Calculations on NaTl-type CdLi with DFT (PBEsol) yield a density of 5.562 g/cm³, a mean distance to the nearest neighbour of 2.850 Å, a lattice constant a of 6.582 Å and a mean distance from the Cd site to its 8 nearest neighbours of 2.850 Å. Experimentally, it has a = 6.69 Å (NaTl type).
With DFT (PBE), we obtain for Sn₂GeC (P3m1) a density of states within about 0.2 eV of the Fermi level of 0.209 states/eV per atom.
Calculations on FeNi₃ (Pmmn) (+1% (001) biaxial strain) with DFT (PBE) yield a density of states within about 0.2 eV of the Fermi level of 0.929 states/eV per atom, a spin polarisation near the Fermi level of -64.48 %, a largest spin moment on one atom of 2.825 μB, an energy relative to the unstrained cell of 2.233 meV/atom and a mean in-plane stress, positive in tension of 3.234 GPa. Measurements on unstrained FeNi3 (Pm-3m) find an ordered moment of 2.75 μB (for Fe, neutron diffraction).
Calculations on NbTi₆Sc (P6̄m2) (strained +3% in shear between [11̄00] and [0001]) with DFT (PBEsol) yield a mean distance to the nearest neighbour of 2.842 Å, a shortest distance from Sc to its first shell of neighbours of 2.885 Å and a longest distance from Sc to its first shell of neighbours of 2.960 Å.
With DFT (PBE), we obtain for Ni₃Co₂Ru₃ (P4̄m2) (remark: doubtful: it includes the strain energy of another functional's geometry) a formation energy of 0.14 eV per atom.
With DFT (PBE), we obtain for TaLaO₄ (P4̄m2) (same cell size and shape as YTaO₄) (remark: without LO-TO splitting) a highest zone-center phonon frequency of 711 cm⁻¹. Experiment gives unstrained TaLaO4 (P21/c) a highest zone-centre phonon of 832 cm⁻¹ (polycrystal, 97.5% dense, infrared reflectivity fit).
Calculations on In₂PAs (P4̄m2) with DFT (PBE) yield a bulk modulus of 53 GPa.
Calculations on A15 Mo3Os (Pm-3n) (+2.4% biaxial strain in the (001) plane, other dimensions held) with DFT (PBEsol) yield a density of states within about 0.2 eV of the Fermi level of 1.082 states/eV per atom, an energy relative to the unstrained cell of 37.53 meV/atom and a mean in-plane stress, positive in tension of 15.46 GPa.